DFT results

PbCdSnTe3 in P3m1, no. 156 (+1.2% (0001) biaxial strain) was studied in vdW-DF3-opt2, where its cell volume per atom equals 31.6 Å³ per atom.
MgAuSb in F-43m, no. 216 (-1% (001) biaxial strain) was studied in DFT-r2SCAN, where its cell volume per atom equals 22.4 Å³ per atom.
Within PET-OMAD-S (machine-learned potential), In6AlP7 in R3m, no. 160 is found to have a cell volume per atom of 24.7 Å³ per atom.
Lu2C2N4O in C2/c (-0.5% biaxial strain in the (001) plane) was studied in DFT-HSE06, where its cell volume per atom equals 11.3 Å³ per atom.
UMn2Ge2 in I4/mmm, no. 139 (+2.4% (001) biaxial strain) was studied in DFT-r2SCAN (remark: doubtful), where its cell volume per atom equals 19.3 Å³ per atom. When unstrained UMn2Ge2 (I4/mmm) is measured, the volume is 17.12 Å³/atom (diffraction).
Within rVV10, COSe in R3m is found to have a cell volume per atom of 22.3 Å³ per atom.
Ti6IrPd in Pm-3, no. 200 was studied in DFT-r2SCAN, where its cell volume per atom equals 15.8 Å³ per atom.
Within MACE-MPA-0 (machine-learned potential), NaCaIrH6 in P42/mmc is found to have a cell volume per atom of 10.6 Å³ per atom.
Mn6ZnGe in P-6m2, no. 187 was studied in DFT-PBEsol, where its cell volume per atom equals 11.2 Å³ per atom.
PbH4O2Br2 in C2/m, no. 12 was studied in MACE-MPA-0 (machine-learned potential) (remark: doubtful: it relaxed to a cell whose proportions differ from the given one's by over 8%), where its cell volume per atom equals 20.5 Å³ per atom.
Within PET-MAD-S 1.6+D3(BJ) (machine-learned potential), LuGaCl6 in C2, no. 5 is found to have a cell volume per atom of 25.4 Å³ per atom.
CrSi2-type WAl2 (pressure: 4 GPa) was studied in PET-MAD-S 1.6 (machine-learned potential), where its cell volume per atom equals 14.7 Å³ per atom.